Calculated properties

Task: estimate the DFT (r2SCAN) result for TlCaHfF7 (space group Cmcm).
Answer: density 5.69 g/cm³, energy above competing phases -2 meV/atom and cohesive energy 5.41 eV/atom

Q: What does DFT (r2SCAN) give for manganese cobalt phosphide (MnCoP) (space group Pnma)?
A: The volume is 11.3 Å³ per atom.
As measured, it has a volume of 11.64 Å³/atom (diffraction).

Task: estimate the hybrid DFT (HSE06) result for FLaO3Si (space group P-62c).
Answer: formation energy -3.51 eV per atom

Q: What does DFT (r2SCAN) give for yttrium copper silicide (YCuSi) (space group P63/mmc)?
A: The bulk modulus is 101 GPa.